Simulation summary

tetragonal Sr2MgMoO6 by GW (G₀W₀@r2SCAN) → computed least direct gap 4.06 eV, quasiparticle weight at valence top 0.74, quasiparticle weight at conduction bottom 0.78, computed band gap with spin-orbit coupling 4.04 eV, computed least direct gap with spin-orbit coupling 4.06 eV; vs experimental value: band gap 2.7 eV (powder, diffuse reflectance)
lead lanthanum bromide PbLa2Br8 [C2/m] by r2SCAN+rVV10 → mean Bader charge (Pb) 1.20 e, mean Bader charge (La) 2.02 e, mean Bader charge (Br) -0.65 e
Sr2PdTeO6 [C2/m] by r2SCAN shifted to the HSE06 gap → onset of direct absorption at 1 per μm 3.62 eV, computed onset above band gap 0.40 eV, onset of direct absorption at 10 per μm 4.76 eV, direct absorption at 589 nm 0.00 per μm, efficiency of an ideal solar cell 0.5 μm thick by direct absorption 1.0 %
intermetallic Rh7Ir4Pt [P-1] by r2SCAN → mean Bader charge (Rh) 0.09 e, mean Bader charge (Ir) -0.09 e, mean Bader charge (Pt) -0.29 e